Computed values

Q: What does rev-vdW-DF2 give for PbHgS2 in Amm2?
A: The average volume per atom is 24.7 Å³ per atom.

Task: estimate the PET-OMAD-S (machine-learned potential) result for 2H-Si0.5Ge0.5 (-4.5% uniaxial strain along [11-20]).
Answer: average volume per atom 20.6 Å³ per atom

Task: estimate the DFT (PBEsol) result for Ta3CN2 in Amm2 (-2.4% biaxial strain in the (001) plane).
Answer: average volume per atom 11.1 Å³ per atom

Task: estimate the SevenNet-l3i5 (machine-learned potential) result for 10H-ZnS (started as P63mc).
Answer: average volume per atom 20.2 Å³ per atom
In experiments on it, the volume is 19.76 Å³/atom (10-layer polytype, diffraction).

Task: estimate the DFT (PBE) result for Ta2NbVC3 in R3m (at 10 GPa).
Answer: average volume per atom 11.5 Å³ per atom

Q: What does MACE-MPA-0 (machine-learned potential) give for Fe4CoO5 in I4/mmm?
A: The average volume per atom is 10.9 Å³ per atom.

Q: What does r2SCAN meta-GGA give for K6ZnSe4 in P63mc (-1.5% biaxial strain in the (0001) plane)?
A: The average volume per atom is 31.8 Å³ per atom.

Q: What does DFT (PBE) give for HT-LiCoO2 (+3% biaxial strain in the (0001) plane)?
A: The average volume per atom is 8.5 Å³ per atom.
Experiment gives unstrained LiCoO2 (R-3m) a volume of 8.04 Å³/atom (298 K, diffraction).

Task: estimate the DFT (PBE) result for ZrCo6Ge6 in P6/mmm (+1% biaxial strain in the (0001) plane).
Answer: average volume per atom 13.5 Å³ per atom
Measurements on unstrained ZrCo6Ge6 (P6/mmm) find a volume of 13.32 Å³/atom (diffraction).

Q: What does r2SCAN meta-GGA give for Ta2Ag in Cmmm?
A: The average volume per atom is 17.6 Å³ per atom.

Task: estimate the DFT-LDA result for Ge2Ga2Te5 in P-3m1.
Answer: average volume per atom 25.2 Å³ per atom

Q: What does PET-OMat-S (machine-learned potential) give for MnFePdNi9 in Amm2?
A: The average volume per atom is 11.4 Å³ per atom.

Task: estimate the DFT (PBEsol) result for TiSn3O8 in Fmm2 (at 3 GPa).
Answer: average volume per atom 26.6 Å³ per atom

Q: What does GFN1-xTB (tight binding) give for InGa3Al2P2As4 in P1 (P1 order with 43% unlike pairs)?
A: The average volume per atom is 23.0 Å³ per atom.

Task: estimate the CHGNet 0.3.0 (machine-learned potential) result for CuPt-ordered In0.5Ga0.5P in R3m.
Answer: average volume per atom 23.1 Å³ per atom

Task: estimate the EAM (force field) result for CoAg2Cu in P2/m (-0.8% biaxial strain in the (010) plane).
Answer: average volume per atom 14.5 Å³ per atom

Task: estimate the DFT (PBEsol) result for TiSiC2 in R3m (-0.75% biaxial strain in the (0001) plane).
Answer: average volume per atom 11.5 Å³ per atom

Q: What does r²SCAN+rVV10 give for Ge2BiGaTe5 in P3m1?
A: The average volume per atom is 28.9 Å³ per atom.

Q: What does r2SCAN meta-GGA give for HfNbTi2O8 in Cm (+1.5% biaxial strain in the (001) plane)?
A: The average volume per atom is 13.3 Å³ per atom.

Task: estimate the revTPSS result for CuAu-ordered In0.5Ga0.5Sb.
Answer: average volume per atom 31.8 Å³ per atom

Task: estimate the PET-OMat-S (machine-learned potential) result for LiBSe2 in Cm (at 20 GPa).
Answer: average volume per atom 14.1 Å³ per atom

Task: estimate the PET-OMat-S+D3(BJ) (machine-learned potential) result for 2H-SnS2.
Answer: average volume per atom 22.6 Å³ per atom

Task: estimate the EAM (force field) result for Zr4Mo5Fe3 in C2/m.
Answer: average volume per atom 16.4 Å³ per atom

Q: What does DFT (PBEsol) give for Li4AgInSn2 in R-3m?
A: The average volume per atom is 17.7 Å³ per atom.

Q: What does r²SCAN+rVV10 give for AgCuAl2 in P-6m2 (+1% biaxial strain in the (10-10) plane)?
A: The average volume per atom is 14.9 Å³ per atom.

Q: What does RPBE give for ordered Sn1.5Ge0.5C in I-4m2 (+1.5% uniaxial strain along [110])?
A: The average volume per atom is 21.5 Å³ per atom.

Q: What does DFT-LDA give for Al2Pt in I4/mcm?
A: The average volume per atom is 15.8 Å³ per atom.
In experiments on Al2Pt (Fm-3m), the volume is 17.20 Å³/atom (diffraction).

Q: What does SevenNet-l3i5+D3(BJ) (machine-learned potential) give for Zr3GeO8 in I-42m (+1% uniaxial strain along [100])?
A: The average volume per atom is 11.2 Å³ per atom.
Measurements on unstrained Zr3GeO8 (I-42m) find a volume of 10.91 Å³/atom (diffraction).

Q: What does Stillinger-Weber (force field) give for CdHg2ZnS4 in Amm2 (+4.5% biaxial strain in the (100) plane)?
A: The average volume per atom is 24.9 Å³ per atom.

Q: What does GFN1-xTB (tight binding) give for ordered Ge0.3Si0.7 in Cm (+2% biaxial strain in the (100) plane)?
A: The average volume per atom is 23.2 Å³ per atom.

Q: What does optB88-vdW give for AlB2-type HfB2 in P6/mmm (-1.6% uniaxial strain along [0001])?
A: The average volume per atom is 9.8 Å³ per atom.
Experimentally, unstrained HfB2 (P6/mmm) has a volume of 9.90 Å³/atom (diffraction).

Q: What does DFT (PBE) give for BaSrHfZrO6 in F-43m (-1% biaxial strain in the (001) plane)?
A: The average volume per atom is 14.4 Å³ per atom.